Computed values

| formula | symmetry | system | observed | method | V/N [Å³ per atom] |
|---|---|---|---|---|---|
| Cd2GaTaAs4 | Pmm2 | - | - | PBEsol | 25.5 |
| CsSrCl3 | Cm | +0.75% strain applied along the [100] axis | - | PBEsol | 35.7 |
| FeNi3B4 | Pm | - | - | PBEsol | 7.8 |
| WNbS2Se2 | P-6m2 | - | - | GFN1-xTB (tight binding) | 17.4 |
| RuCuAl4 | P4/nmm | biaxially strained by +1% in the (001) plane | - | PET-OMat-S (machine-learned potential) | 16.7 |
| CuPt-ordered Ga2AsSb | R3m | - | - | PET-OMAD-S (machine-learned potential) | 25.6 |
| PbGe | F-43m | - | - | PET-OMAD-S (machine-learned potential) | 31.6 |
| BaCaTi2O6 | Fm-3m | - | - | rigid-ion Morse (force field) | 12.2 |
| ordered Ga0.5Al0.5Se0.75S0.25 | P3m1 | at 3 GPa | - | PBE+D3(BJ) | 22.0 |
| ordered Ga0.5Al0.5P0.75As0.25 | Cm | +1% strain applied along the [001] axis | - | PET-OMAD-S (machine-learned potential) | 21.0 |
| MnSi | F-43m | - | MnSi (P213): volume 11.82 Å³/atom (diffraction) | SevenNet-l3i5 (machine-learned potential) | 23.6 |
| ZrSiO4 | C2 | - | ZrSiO4 (I41/amd): volume 10.94 Å³/atom (diffraction) | rigid-ion Morse (force field) | 24.3 |
| cubic perovskite SrHfO3 | - | at 8 GPa | - | PBEsol | 13.4 |
| Ca2SeTe | R3m | - | - | AM05 | 39.0 |
| B2 CoGa | Pm-3m | - | volume 11.92 Å³/atom (diffraction) | WC | 11.7 |
| Ti2Ni2AlP | R3m | - | - | r2SCAN | 14.4 |
| β-Mg3As2 | - | - | Mg3As2 (Pn-3m): volume 22.70 Å³/atom (diffraction) | PET-OMAD-S (machine-learned potential) | 21.0 |
| TaWTiN3 | Cm | +0.5% strain applied along the [010] axis | - | CHGNet 0.3.0 (machine-learned potential) | 10.4 |
| AlNbO2 | R-3m | - | - | SevenNet-l3i5 (machine-learned potential) | 10.1 |
| ordered MgScAl0.5Ga0.5O4 | Pm | +1.6% strain applied along the [100] axis | - | LDA | 10.8 |
| fcc Ca | - | - | volume 43.34 Å³/atom (diffraction) | LDA | 38.0 |
| ZrMoN2 | P-6m2 | - | - | PBE | 12.9 |
| ordered SnS0.5Se1.5 | C2 | - | - | PBEsol | 29.6 |
| ordered W0.25Mo0.75S2 | Imm2 | biaxially strained by +2.4% in the (010) plane | - | PBE+D3(BJ) | 18.0 |
| rock-salt MgS | Fm-3m | - | volume 17.61 Å³/atom (diffraction) | SCAN | 17.4 |
| Hf2SiO | R-3m | - | - | LDA | 14.5 |
| Al3PAs2 | Imm2 | - | - | PBEsol | 22.1 |
| ordered KCl0.5Br0.5 | R-3m | biaxially strained by -3% in the (0001) plane | - | PBEsol | 31.4 |
| FePO4-II | - | FM ordering | FePO4 (P3121): volume 13.94 Å³/atom (diffraction) | LDA | 10.1 |
| Zr2TiSe6 | P-3m1 | - | - | MACE-MPA-0 (machine-learned potential) | 21.5 |
| In7N2P3As2 | Cm | - | - | GFN1-xTB (tight binding) | 23.5 |
| Ag2CuIn | P3m1 | at 6 GPa | - | r2SCAN | 16.7 |